Calculated properties

## GeAs2STe3 [R3m], in the unit cell of GeSb2STe3
rev-vdW-DF2 results
⟨dNN⟩: 2.834 Å
average of the 6 shortest interatomic distances from the As site: 2.917 Å

## MoTaSe2Te2 [P3m1], (0001) biaxial strain, ε = +2.4%
rev-vdW-DF2 results
out-of-plane strain normal to (0001): -1.086 %

## ZnMn [Pm-3m]
PBE+SOC results
computed bandgap energy: 0.00 eV

## InAgO2 [P4/mmm]
DFT (r2SCAN) results
average band velocity magnitude at EF: 2.284 10⁵ m/s

## GeTiO4 [P312], (0001) biaxial strain, ε = +1%
DFT (r2SCAN) results
CBM effective mass: 1.97 m0

## VNaO2 [C2/m], (100) biaxial strain, ε = +0.8%
PET-OMat-S (machine-learned potential) results
strain energy per atom: 0.686 meV/atom
avg. in-plane stress (+ = tension): 1.309 GPa

## BN [P-6m2]
DFT (LDA) results
volume: 8.7 Å³ per atom
measured: BN (F-43m): volume 5.91 Å³/atom (diffraction)

## AlB2-type YB2, (0001) plane strained biaxially by +2.4%, remaining dimensions unchanged
DFT (PBEsol) results
remark: without LO-TO splitting
top zone-centre optical mode: 574 cm⁻¹

## ordered ZnS0.5Se0.5 [P3m1]
DFT (PBE) results
volume: 22.0 Å³ per atom

## HfCdNa2O4 [I-4m2], at 3 gigapascals
HSE06@PBE results
computed Eg^dir: 4.572 eV

## Ga3AlSbP3 [R3m]
DFT (PBEsol) results
elastic stiffness constant C13: 36.61 GPa
elastic stiffness constant C33: 146.7 GPa
elastic stiffness constant C44: 38.71 GPa
Voigt-Reuss-Hill Poisson ratio ν_VRH: 0.254
empirically predicted hardness HV: 6.594 GPa
longitudinal sound speed in the polycrystalline material: 5.598 km s⁻¹

## MoZrHf2N4 [P-6m2], ordered P-6m2 structure with 14% unlike-atom pairs
DFT (PBE) results
remark: doubtful: it includes the strain energy of another functional's geometry
energy relative to the P3m1 ordering: 4.287 meV/atom

## ZnAgZrC2 [I-4m2], (001) biaxial strain, ε = -2.4%
DFT (PBE) results
electronic DOS in a window of about ±0.2 eV centered on the Fermi energy: 0.443 states/eV per atom
strain energy per atom: 13.72 meV/atom
avg. in-plane stress (+ = tension): -4.933 GPa

## Si4C3Ge [P-4m2]
DFT (r2SCAN) results
volume: 12.4 Å³ per atom

## ordered Sn0.75Ge0.25O2 [Immm]
DFT (PBE) results
volume: 11.9 Å³ per atom

## AlGa2InO6 [R3], under uniaxial strain of +1% in the [1-100] direction
DFT (r2SCAN) results
CBM effective mass: 0.27 m0

## PtPI, 2D sheet, +4% in-plane biaxial strain
DFT (PBE) results
strain energy per atom: 27.30 meV/atom
avg. in-plane σ2D (tension > 0): 2.556 N/m

## ordered W0.25Mo0.75S2 [Pmm2]
GW (G0W0 from PBE) results
computed bandgap energy: 1.17 eV

## BaSrTi2O6 [P4/mmm], +1% uniaxial strain along [001]
PBE0 results
computed bandgap energy: 3.97 eV
measured: Ba0.5Sr0.5TiO3 (alloy, Pm-3m): optical gap 3.2 eV (film, spin-coated at 8000 rpm on Si, annealed at 850 C, Tauc plot from reflectance)

## Al2BiLaO6 [I-42m], (001) plane strained biaxially by +3.6%, remaining dimensions unchanged
DFT (r2SCAN) results
⟨dNN⟩: 2.054 Å
distance from oxygen to the closest atom in its first coordination shell: 1.904 Å
d_max from O to its first coordination shell: 1.977 Å

## cubic V4GeS8
DFT (PBE) results
formation enthalpy: -0.86 eV atom⁻¹

## ZnHg2Cd3Te6 [P3m1]
DFT (PBE) results
volume: 35.1 Å³ per atom

## half-Heusler NiGdSb
MACE-MPA-0 (machine-learned potential) results
lowest zone-center optical phonon frequency (negative if imaginary): 145.8 cm⁻¹

## rock-salt SnAs [Fm-3m]
PET-OMat-S (machine-learned potential) results
K0: 65 GPa